First-principles data

Compound, Symmetry, Method, Remark, net magnetization [Bohr magnetons per atom], measured
ThTaC2, Pnma, r2SCAN meta-GGA, -, 0.00, -
Fe5Al6, Immm, r2SCAN+rVV10, -, 0.00, -
K2HgSe2, "I4/mmm, No. 139", HSE06 hybrid DFT, -, 0.00, -
LiN, Immm, r2SCAN meta-GGA, -, 0.00, -
Li8TiO6, "P6_3cm, No. 185", r2SCAN meta-GGA, -, 0.00, -
Cu3Nb7O19, "P6_3/m, No. 176", r2SCAN+rVV10, -, 0.00, -
δ-Pd2Al3, "P-3m1, No. 164", vdW-DF-cx, -, 0.00, -
YNbSi, P4/nmm, GGA-PBEsol, the magnetic order is undecided, 0.17, -
NaAuIn2, "Cmcm, No. 63", r2SCAN meta-GGA, -, 0.00, -
hcp scandium, -, r2SCAN+rVV10, -, 0.68, -
ScSn2, "Cmcm, No. 63", r2SCAN meta-GGA, -, 0.00, -
Ba4In6O13, "Iba2, No. 45", r2SCAN meta-GGA, -, 0.00, -
BaAg6O4, "Pnna, No. 52", HSE06 hybrid DFT, -, 0.00, -
TaGa, "Pnma, No. 62", r2SCAN meta-GGA, -, 0.00, -
CdInSbTe, "Pca2_1, No. 29", r2SCAN+rVV10, -, 0.00, -
AlMoO3, "P2_1/m, No. 11", r2SCAN+U, -, 0.00, -
hexagonal zirconium monophosphide, -, r2SCAN meta-GGA, -, 0.00, -
Ti3MoC3, "Cmcm, No. 63", r2SCAN meta-GGA, -, 0.00, -
GdCu2In, Fm-3m, r2SCAN meta-GGA, -, 0.00, -
CoPt3, Pm-3m, r2SCAN meta-GGA, -, 0.77, saturation moment per atom = 0.7 μB
K3V3O8, "P-3m1, No. 164", r2SCAN+U, -, 0.00, -
La3AgSnS7, "P6_3, No. 173", r2SCAN+rVV10, -, 0.00, -
Zr2Fe3Si, "P6_3/mmc, No. 194", r2SCAN meta-GGA, -, 0.74, -
CsKTe, "P4/nmm, No. 129", HSE06+D3, -, 0.00, -
HfIr2, "Cmmm, No. 65", r2SCAN meta-GGA, -, 0.00, -
CaCu2O4, "I4_1/a, No. 88", r2SCAN+U, -, 0.00, -
HfZr4C5, "R-3m, No. 166", r2SCAN meta-GGA, -, 0.00, -
Y6In2O, "Fm-3m, No. 225", r2SCAN+rVV10, the magnetic order is undecided, 0.00, -
Cu2ZnSnTe3Se, "P1, No. 1", HSE06 hybrid DFT, -, 0.00, -
Mg2RhGe, "P6_3/mmc, No. 194", r2SCAN+rVV10, -, 0.00, -
Cs2Zn3SnP4, "C222, No. 21", r2SCAN+rVV10, -, 0.00, -
wurtzite gallium bismuthide, "P6_3mc, No. 186", HSE06+D3, -, 0.00, -